Al$_{4}$CdSb$_{4}$S (R3m)
functional: HSE06
calculated electronic band gap: 1.34 eV

Zr4PdGa (P4/mcc)
functional: r2SCAN
calculated electronic band gap: 0.00 eV

Ca$_{4}$Sb$_{2}$S (I-42d)
functional: HSE06
calculated electronic band gap: 1.76 eV

CsZnP (cesium zinc phosphide) (P4/nmm)
functional: r2SCAN
calculated electronic band gap: 0.36 eV

HfLi$_{2}$Se$_{2}$S (Immm)
functional: an optimally tuned hybrid with spin-orbit coupling
calculated electronic band gap: 1.80 eV

Rb$_{2}$Sn$_{2}$Te$_{3}$ (rubidium tin telluride) (C2/c)
functional: an optimally tuned hybrid with spin-orbit coupling
calculated electronic band gap: 1.12 eV

Bi$_{2}$NdO$_{4}$Cl (P4/mmm)
functional: HSE06
remark: 4f levels left out
calculated electronic band gap: 2.25 eV

Zn$_{2}$SnS$_{4}$ (zinc tin sulfide) (I-4)
functional: DD-r²SCANH with spin-orbit coupling
calculated electronic band gap: 3.01 eV

2H-GdI$_{2}$
functional: HSE06
calculated electronic band gap: 1.03 eV

minrecordite (CaZnC$_{2}$O$_{6}$)
functional: HSE06
calculated electronic band gap: 6.17 eV

La$_{2}$SnSe (lanthanum tin selenide) (I4$_{1}$/amd)
functional: HSE06
calculated electronic band gap: 0.00 eV

OsSbS (P2$_{1}$/c)
functional: HSE06
calculated electronic band gap: 1.99 eV
measured: band gap 1.2 eV (thermal gap, from data above 700 K, resistivity vs temperature)

BeCdSn$_{2}$P$_{4}$ (beryllium cadmium tin phosphide) (I-42m)
functional: HSE06
calculated electronic band gap: 1.34 eV

Bi$_{4}$O$_{7}$ (bismuth oxide) (P-1)
functional: HSE06
calculated electronic band gap: 2.40 eV
measured: band gap 1.89 eV (optical gap quoted from earlier work)

InZn$_{2}$AgPo$_{4}$ (I-42m)
functional: HSE06
remark: without spin-orbit coupling
calculated electronic band gap: 0.12 eV

CrAlSi (I4mm)
functional: r2SCAN
calculated electronic band gap: 0.00 eV

CuV$_{4}$O$_{11}$ (copper vanadium oxide) (Cm)
functional: r²SCAN+U+rVV10
calculated electronic band gap: 1.48 eV

AgMg2InSe4 (Cm)
functional: an optimally tuned hybrid with spin-orbit coupling
calculated electronic band gap: 1.66 eV

CaAg2Te2 (Pnma)
functional: HSE06
calculated electronic band gap: 1.41 eV

TiBiO$_{3}$Br (Pnma)
functional: HSE06
calculated electronic band gap: 3.70 eV

V$_{2}$O$_{5}$ (vanadium oxide) (Pnma)
functional: HSE06
calculated electronic band gap: 3.58 eV
measured: V2O5 (Pmmn): band gap 2.1 eV

CdZn$_{2}$S$_{3}$ (cadmium zinc sulfide) (Cc)
functional: DD-RSH-CAM with spin-orbit coupling
calculated electronic band gap: 3.44 eV

Cd8Zn8Te12Se3S (C2)
functional: HSEsol
calculated electronic band gap: 1.70 eV

Al$_{8}$BiAs$_{7}$ (aluminum bismuth arsenide) (F-43m)
functional: HSE06
calculated electronic band gap: 1.30 eV